Calculated properties

In2GaAsSb2 (Imm2), (010) surface, 6.7 Å film / DFT (r2SCAN) / electron affinity (EA) 4.59 eV
rutile GeO2(001), 7.3 Å slab / DFT (PBE) / electron affinity (EA) 6.57 eV
anatase-type SnO2(100), 4.0 Å slab / HSE06@PBE / electron affinity (EA) 5.12 eV [measured: SnO2 (P42/mnm): electron affinity 4.8 eV]
trigonal Pb3SeTe2(11-20) (P-3m1, no. 164), 9.1 Å slab / HSE06@PBE / electron affinity (EA) 3.68 eV
zincblende InP(110) (F-43m, no. 216), 8.4 Å slab / DFT (LDA) / electron affinity (EA) 4.34 eV [measured: electron affinity 4.4 eV ((110) face, derived from the photoelectric threshold)]
ordered W0.5Mo0.5S2, neutral S-on-W antisite defect (S_W) in a sheet, 36-atom supercell / DFT (PBE) / electron affinity (EA) 4.99 eV
zincblende TaC(110), 6.8 Å slab / DFT (LDA) / electron affinity (EA) 4.39 eV
Si3H, 2D slab, Cl-terminated in place of the outermost H / WC / electron affinity (EA) 4.73 eV